ensemble Monte Carlo (on r2SCAN's valleys corrected by HSE06) run on GaZnAgSe3 in Cm, No. 8 finished: mean velocity of electrons over their first 50 nm at 100 kV/cm = 4.05 10⁷ cm/s, drift velocity of electrons at 100 kV/cm = 0.94 10⁷ cm/s
r2SCAN, from the optical spectrum run on Co5Fe in Cmmm, No. 65 finished: plasma energy of the free electrons = 7.16 eV
r²SCAN run on Al3Co2 in P-3m1, No. 164, (10-10) surface plane finished: surface energy = 1.88 J/m²
r²SCAN run on SrPt6P2 in Pa-3, wavelength: 394, thickness: 10 finished: least plasma energy over polarisations = 1.94 eV, ratio of the second-greatest to the greatest of the three principal plasma energies = 1, reflectance at 394 nm = 47 %, plasmonic quality −ε1/ε2 at 394 nm = 0.00, lightness L* = 76, redness a* = 3
Boltzmann equation in r2SCAN, with Na's mass set to 4 run on GaNaSi2O6 in C2/c, No. 15, temperature: 300, mass of: Na, mass: 4.0 finished: share of the lattice thermal conductivity that is tunnelling between modes at 300 K by the Boltzmann equation in r2SCAN, with one element's mass changed = 5.18 %, share of the heat-carrying phonons' scattering that is by four-phonon collisions at 300 K by the Boltzmann equation in r2SCAN, with one element's mass changed = 6.8 %, free path beyond which half of the heat is carried at 300 K by the Boltzmann equation in r2SCAN, with one element's mass changed = 40.8 nm, lattice thermal conductivity along a at 300 K by the Boltzmann equation in r2SCAN, with one element's mass changed = 7.98 W/(m K), lattice thermal conductivity along b at 300 K by the Boltzmann equation in r2SCAN, with one element's mass changed = 7.87 W/(m K), lattice thermal conductivity along c at 300 K by the Boltzmann equation in r2SCAN, with one element's mass changed = 13.42 W/(m K)
r²SCAN run on Ru2CaSi2 in I4/mmm, No. 139 finished: product of λ and the phonons' mean square energy in r2SCAN = 136 meV², logarithmic mean energy of the phonons that couple in r2SCAN = 22.2 meV
r2SCAN+rVV10 run on NbMo5 in Cmmm, (100) surface finished: surface energy = 3.28 J/m²
r²SCAN run on CrB-type GaLa finished: calculated band gap = 0.00 eV
Boltzmann equation in the hybrid HSE06 run on zinc blende cadmium sulfide in F-43m, No. 216 finished: ratio of the best direction's lattice thermal conductivity to the worst's at 300 K by the Boltzmann equation in HSE06 = 1.00, lattice thermal conductivity in its worst direction at 300 K by the Boltzmann equation in HSE06 = 18.83 W/(m K), mean width of the phonons, as a share of their frequency, in HSE06 at 300 K = 0.7 %, mean lattice thermal conductivity at 300 K by the Boltzmann equation in HSE06 = 18.83 W/(m K) [measured: CdS (P63mc): thermal conductivity 0.2 W/(cm K) (300 K)]
r²SCAN run on KTb2CuSe4 in Cmcm, (011) surface finished: surface energy = 0.55 J/m²
r²SCAN run on cuprous oxide in Pn-3m, No. 224, (221) surface plane finished: surface energy = 1.00 J/m²
PBEsol run on LaRhGa2 in Cmmm finished: volume = 20.2 Å³ per atom
PBEsol run on Y3RbTe4 in P63/mmc, No. 194 finished: shear modulus = 18 GPa, Young's modulus = 48 GPa
r2SCAN+rVV10 run on rhombohedral antimony finished: shear modulus = 27 GPa, Young's modulus = 66 GPa [measured: shear modulus 20.4 GPa, Young's modulus 77.759 GPa]
Boltzmann equation in the hybrid HSE06 run on SnCrSbO6 in P42nm, No. 102 finished: share of the lattice thermal conductivity that is tunnelling between modes at 300 K by the Boltzmann equation in HSE06 = 0.83 %, mean width of the phonons, as a share of their frequency, in HSE06 at 300 K = 0.6 %
r²SCAN run on NaCl-type ytterbium phosphide finished: volume = 22.0 Å³ per atom [measured: volume 21.39 Å³/atom (diffraction)]
r²SCAN run on WLu6O12 in R-3, No. 148, (21-31) surface plane finished: surface energy = 1.13 J/m²
Ziman's formula (on r2SCAN's electron-phonon coupling, with PBEsol's spin-orbit correction) run on Ta2Re in I4/mmm finished: rise of the phonon-limited resistivity with temperature at 300 K in r2SCAN, with any correction for spin-orbit coupling = 0.364 % per K
HSE06, on the structure from r2SCAN+U run on wolframite-type nickel tungstate finished: electronic permittivity = 4.94
r2SCAN+U run on Mo4GdNa5O16 in I41/a, No. 88 finished: bulk modulus = 55 GPa
r²SCAN run on lithium disulfide in P42/mnm, No. 136 finished: shear modulus = 17 GPa, Young's modulus = 42 GPa
r2SCAN+rVV10 run on BaLiB3S6 in Cc, No. 9 finished: shear modulus = 11 GPa, Young's modulus = 28 GPa
HSE06 run on As2O5 in P41212 finished: calculated least direct gap = 3.79 eV, calculated band gap with spin-orbit coupling = 3.79 eV
r²SCAN run on SnP4O12 in Pbcn, (010) surface finished: surface energy = 0.80 J/m²
r2SCAN with independent particles and HSE06's gap, at 589 nm run on Ga4LiNa3Si8O24 in P2, No. 3 finished: birefringence at 589 nm, if that lies below the direct gap = 0.009, refractive index at 589 nm, if that lies below the direct gap = 1.67
Boltzmann equation in r2SCAN run on MgZn2Se3 in Cc finished: ratio of the best direction's lattice thermal conductivity to the worst's at 300 K by the Boltzmann equation in r2SCAN = 1.15, lattice thermal conductivity in its worst direction at 300 K by the Boltzmann equation in r2SCAN = 10.70 W/(m K), mean width of the phonons, as a share of their frequency, at 300 K by the Boltzmann equation in r2SCAN = 0.80 %, mean lattice thermal conductivity at 300 K by the Boltzmann equation in r2SCAN = 11.43 W/(m K), mean lattice thermal conductivity in r2SCAN at 300 K in grains of 20 nm = 2.61 W/(m K) [measured: MgZn2Se3 (alloy, P63mc): thermal conductivity 2.287 W/(m K) (295 K, photopyroelectric calorimetry)]
r²SCAN run on Ga6YLu in P63/mmc, No. 194 finished: density = 7.62 g/cm³, energy above competing phases = 30 meV/atom, cohesive energy = 3.70 eV/atom, states at Fermi level = 0.26 per eV per atom
r²SCAN run on nitrosyl bromide in P21/c, No. 14 finished: distance of the first peak above the first inflection = 0.4 eV
r²SCAN run on CdAg2SiS4 in Pna21, No. 33 finished: bulk modulus = 60 GPa
HSE06 run on tetragonal BaO2 in I4/mmm finished: strongest infrared line in HSE06 = 156 cm⁻¹, strength of the strongest infrared line in HSE06 = 631 km/mol per formula unit, strength per volume of all the infrared lines in HSE06 = 18.35 km/mol per Å³, share of the strongest infrared line in the strength of all, in HSE06 = 69 %, highest vibration at Γ, without the longitudinal shift, in HSE06 = 960 cm⁻¹ [measured: highest zone-centre phonon 843 cm⁻¹ (powder, Raman)]
r²SCAN run on SnBe2GeSb4 in I-4, No. 82 finished: volume = 26.8 Å³ per atom
r²SCAN run on changchengite (IrBiS), temperature: 600, carriers: electrons, doping: 19 finished: mobility of electrons at 600 K by AMSET along the second-best axis = 45 cm²/(V s), share of polar phonons in the pure crystal's scattering of electrons at 600 K = 87 %, rate at which polar phonons scatter electrons in the pure crystal at 600 K = 42.8 per ps, mobility with 10¹⁹ electrons per cm³ at 600 K by AMSET = 39 cm²/(V s), conductivity with 10¹⁹ electrons per cm³ at 600 K by AMSET = 62 S/cm, peak power factor with electrons at 600 K by AMSET along the best axis = 75.6 μW/(cm K²)